First-principles data

With DFT (r2SCAN), we obtain for CoAuSi$_2$ (Pmn2$_1$) a density of states within about 0.2 eV of the Fermi level of 0.328 states/eV per atom.
With r2SCAN+rVV10, we obtain for SrGa$_2$Al$_2$ (C2/m) a density of states within about 0.2 eV of the Fermi level of 0.217 states/eV per atom.
Calculations on WTiO$_4$ (I$\bar{4}$m2) with PBEsol+U yield a density of states within about 0.2 eV of the Fermi level of 0.320 states/eV per atom.
With DFT (PBEsol), we obtain for Cu$_6$GaGe (Pmm2) a density of states within about 0.2 eV of the Fermi level of 0.279 states/eV per atom.
With DFT (r2SCAN), we obtain for rocksalt niobium(IV) carbide (Fm$\bar{3}$m) a density of states within about 0.2 eV of the Fermi level of 0.353 states/eV per atom and a mean Fermi velocity of 8.446 10⁵ m/s.
Calculations on RhPtCuAl (F$\bar{4}$3m) with DFT (PBEsol) yield a density of states within about 0.2 eV of the Fermi level of 0.689 states/eV per atom and a mean Fermi velocity of 3.998 10⁵ m/s.
Calculations on L1₀-ordered AuAg (+3% axial strain in the [100] direction) with DFT-LDA yield a density of states within about 0.2 eV of the Fermi level of 0.297 states/eV per atom and a mean Fermi velocity of 12.42 10⁵ m/s.
With DFT (PBE), we obtain for VMoZn$_6$ (P4/mmm) (biaxial ε$_∥$ = +1.6%, (100) plane) a density of states within about 0.2 eV of the Fermi level of 0.319 states/eV per atom.
With DFT (PBEsol), we obtain for InGa2N2As (P3m1) (-1% biaxial strain in the (11-20) plane) a density of states within about 0.2 eV of the Fermi level of 0.114 states/eV per atom, an energy relative to the unstrained cell of 2.034 meV/atom and a mean in-plane stress, positive in tension of -2.083 GPa.
With DFT (PBEsol), we obtain for tetragonal chromium monoboride a density of states within about 0.2 eV of the Fermi level of 0.519 states/eV per atom.
Calculations on Si4GeC3 (P-43m) (-3% biaxial strain in the (110) plane) with LAK yield a density of states within about 0.2 eV of the Fermi level of 0.088 states/eV per atom.
With rev-vdW-DF2, we obtain for B1 silicon carbide a density of states within about 0.2 eV of the Fermi level of 0.151 states/eV per atom, a mean Fermi velocity of 4.903 10⁵ m/s and an energy relative to the R3m structure of -30.36 meV/atom.
With DFT (PBEsol), we obtain for CoNi$_3$Al$_4$ (Im$\bar{3}$m) ((001) in-plane biaxial strain of +1%, no out-of-plane cell relaxation) a density of states within about 0.2 eV of the Fermi level of 0.564 states/eV per atom, a spin polarisation near the Fermi level of -19.10 %, a largest spin moment on one atom of 0.627 μB, an energy relative to the unstrained cell of 2.569 meV/atom and a mean in-plane stress, positive in tension of 3.534 GPa.
Calculations on CuSe (copper monoselenide) (P4/nmm) with DFT-LDA yield a density of states within about 0.2 eV of the Fermi level of 0.671 states/eV per atom and a mean Fermi velocity of 4.585 10⁵ m/s.
With SCAN, we obtain for Ti$_2$Sn (P6$_3$/mmc) (under 7.5 GPa) (remark: doubtful) a density of states within about 0.2 eV of the Fermi level of 0.387 states/eV per atom.
Calculations on YCo$_5$ (P6/mmm) with DFT (r2SCAN) yield a density of states within about 0.2 eV of the Fermi level of 1.159 states/eV per atom, a spin polarisation near the Fermi level of -77.95 % and a largest spin moment on one atom of 1.751 μB. Experiment gives it an ordered moment of 1.72 μB (CaCu5 type, for Co, 3g site, neutron diffraction).
With SCAN, we obtain for NbPt$_2$Te$_6$ (C2/m) (remark: doubtful: the average over energy may be far from the value at the Fermi level itself, and can even change the other way) a density of states within about 0.2 eV of the Fermi level of 0.509 states/eV per atom.
Calculations on Hf$_4$TiC$_2$N$_3$ (R3m) (uniaxially strained by +1.5% along [0001], zero transverse strain) with DFT (PBE) yield a density of states within about 0.2 eV of the Fermi level of 0.260 states/eV per atom.
Calculations on MnFe$_2$NiB$_2$ (Fmm2) (+5.4% [100]/[010] shear strain) with DFT-LDA yield a density of states within about 0.2 eV of the Fermi level of 0.596 states/eV per atom, a spin polarisation near the Fermi level of 6.56 % and a largest spin moment on one atom of 2.275 μB.
With DFT (PBEsol), we obtain for RhNiAl$_2$ (P4/mmm) (under 1.5 GPa) a density of states within about 0.2 eV of the Fermi level of 0.422 states/eV per atom and a mean Fermi velocity of 4.749 10⁵ m/s.
Calculations on Pt6GeSi2 (P-62m) with AM05 yield a density of states within about 0.2 eV of the Fermi level of 0.222 states/eV per atom.
With DFT (PBEsol), we obtain for Ta$_3$CN$_2$ (Amm2) (biaxial ε$_∥$ = +0.5%, (010) plane) (remark: doubtful: the average over energy may be far from the value at the Fermi level itself, and can even change the other way) a density of states within about 0.2 eV of the Fermi level of 0.219 states/eV per atom.
Calculations on La$_2$NiSi$_3$ (P$\bar{6}$m2) (lattice fixed to that of Nd$_2$NiSi$_3$) with DFT (PBEsol) yield a density of states within about 0.2 eV of the Fermi level of 0.772 states/eV per atom.
With DFT (PBEsol), we obtain for PtPdSi (P$\bar{6}$2m) (biaxial ε$_∥$ = -1.5%, (0001) plane) a density of states within about 0.2 eV of the Fermi level of 0.196 states/eV per atom.
With DFT (PBEsol), we obtain for TiN (titanium mononitride) (Fm$\bar{3}$m) (lattice fixed to that of HfN) a density of states within about 0.2 eV of the Fermi level of 0.540 states/eV per atom and a mean Fermi velocity of 5.838 10⁵ m/s.
With DFT (r2SCAN), we obtain for ZnSc (Pm$\bar{3}$m) (lattice fixed to that of ZnEr) a density of states within about 0.2 eV of the Fermi level of 0.819 states/eV per atom and a mean Fermi velocity of 4.224 10⁵ m/s.
Calculations on D023 zirconium trialuminide with DFT (PBEsol) yield a density of states within about 0.2 eV of the Fermi level of 0.273 states/eV per atom.
Calculations on CeCo2Ga2 (#139) with DFT (PBEsol) (remark: doubtful) yield a density of states within about 0.2 eV of the Fermi level of 1.224 states/eV per atom.
Calculations on AgNiF$_4$ (Cmmm) with DFT (r2SCAN) (remark: doubtful) yield a density of states within about 0.2 eV of the Fermi level of 0.346 states/eV per atom and a spin polarisation near the Fermi level of 91.14 %.
With optB88-vdW, we obtain for Rb$_4$CoAuC$_4$ (P$\bar{3}$m1) a density of states within about 0.2 eV of the Fermi level of 0.439 states/eV per atom, a spin polarisation near the Fermi level of -66.64 % and a largest spin moment on one atom of 0.449 μB.
With vdW-DF-C09, we obtain for RhAl (rhodium aluminide) (Pm$\bar{3}$m) (lattice fixed to that of RhIn) a density of states within about 0.2 eV of the Fermi level of 0.438 states/eV per atom.
Calculations on NiFe (Pm-3m) with DFT (PBE) yield a density of states within about 0.2 eV of the Fermi level of 1.603 states/eV per atom, a mean Fermi velocity of 2.640 10⁵ m/s, a spin polarisation near the Fermi level of -79.19 % and a largest spin moment on one atom of 2.810 μB. In experiments on NiFe (alloy, Fm-3m), the ordered moment is 2.6 μB (for Fe, neutron diffuse scattering).